crystal & space group & case & functional & remark & result & measured \\
\hline
ScSbTe3 & - & two-dimensional (2D) nanosheet & HSE & doubtful & ionization potential 4.9 eV & - \\
Si2CO6 & C222 & - & AM05 & doubtful & hole mass (harmonic mean over directions) 2.268 m_e & - \\
In4SbAlAs5P & No. 8 & - & PET-OMat-S (machine-learned potential) & - & shear modulus (Hill average) 15.05 GPa; Young's modulus (Hill average) 40.65 GPa; Poisson's ratio (Hill average) 0.350; longitudinal speed of sound in a polycrystal 3.663 km/s; transverse speed of sound in a polycrystal 1.758 km/s; elastic Debye temperature 192.0 K & - \\
Ba2RuSnO6 & No. 123 & - & GGA-PBEsol & - & formation energy -2.1 eV per atom & - \\
HfVSi2 & No. 47 & - & r²SCAN & - & lowest optical phonon at the zone centre (negative if imaginary) -84.86 cm⁻¹ & - \\
MgCdCl4 & - & sheet, +1.5% biaxial strain in its plane & GGA-PBEsol & - & mean distance to the nearest neighbour 2.547 Å; height between the outermost atoms 2.868 Å; shortest distance from Cl to its first shell of neighbours 2.495 Å; longest distance from Cl to its first shell of neighbours 2.661 Å & - \\
Mg3ZnSe4 & No. 215 & lattice parameters set to ZnCd3Se4 values & GGA-PBEsol & - & calculated smallest direct gap 1.882 eV & - \\
cubic perovskite RbGeI3 & - & - & PET-MAD-S 1.6 (machine-learned potential) & - & formation energy -1.0 eV per atom & - \\
CsAgF3 & I4/mcm & +2.4% biaxial strain in the (001) plane & WC & - & calculated band gap 0.0 eV & - \\
Pt2GeSi & No. 25 & lattice parameters set to Ni2GeSi values & MS2 & - & density of states within about 0.2 eV of the Fermi level 0.100 states/eV per atom & - \\
Zn5S4Se & R3m & +1% uniaxial strain along [1-100], other dimensions held & Stillinger-Weber (force field) & - & energy relative to the unstrained cell 0.735 meV/atom; uniaxial stress, positive in tension 1.172 GPa & - \\
ZrHfCl6 & P-31m & - & rev-vdW-DF2 & - & formation energy -1.9 eV per atom & - \\
Mn2Cd2N & Cmmm & - & GGA-PBE & - & density of states within about 0.4 eV of the Fermi level 0.602 states/eV per atom; largest spin moment on one atom 3.029 μB & - \\
antiperovskite La3InN & No. 221 & (001)-plane biaxial strain: -2% & optB88-vdW & - & volume 27 Å³ per atom & unstrained La3InN (Pm-3m): volume 26.96 Å³/atom (diffraction) \\
Ti3Cr2N5 & No. 12 & (010)-plane biaxial strain: +1.6% & GGA-PBEsol & - & longest distance from Ti to its first shell of neighbours 2.177 Å; strain normal to the (010) plane -0.652 % & - \\
CuAu3 & Pm-3m & - & WC & - & formation energy 0.0 eV per atom & CuAu3 (phase not stated): formation enthalpy -16.1 kJ/mol (298 K) \\
Ga2Al4NP5 & No. 156 & - & LAK & - & hole mass (harmonic mean over directions) 0.405 m_e & - \\
HgZnS2 & No. 186 & P = 3 GPa & r²SCAN & - & lattice constant a 3.909 Å; lattice constant c 26.25 Å; density 6.309 g/cm³; mean distance to the nearest neighbour 2.355 Å; shortest distance from S to its first shell of neighbours 2.284 Å; longest distance from S to its first shell of neighbours 2.515 Å & - \\
In6P5As & No. 6 & (001)-plane biaxial strain: +3% & GGA-PBEsol & - & lattice constant a 7.456 Å; lattice constant b 4.309 Å; lattice constant c 10.06 Å; density 4.721 g/cm³; mean distance to the nearest neighbour 2.564 Å; shortest distance from In to its first shell of neighbours 2.550 Å & - \\
Al4AsP3 & No. 215 & - & GGA-PBE & - & formation energy -0.6 eV per atom & - \\
Pb3Ge2 & No. 166 & - & rVV10 & - & density of states within about 0.2 eV of the Fermi level 0.526 states/eV per atom & - \\
BaPd2Sb2 & No. 123 & - & r²SCAN & without LO-TO splitting & highest zone-center phonon frequency 184 cm⁻¹ & - \\
GaAl3N4 & No. 8 & (001)-plane biaxial strain: -1.2% & GGA-PBEsol & - & calculated band gap 3.5 eV & Al0.75Ga0.25N (alloy, wurtzite, P63mc): band gap 5.25 eV (film, 300 K, deep-UV photoluminescence) \\
Al4PAs3 & P-43m & - & optB88-vdW & without LO-TO splitting & highest zone-center phonon frequency 390 cm⁻¹ & - \\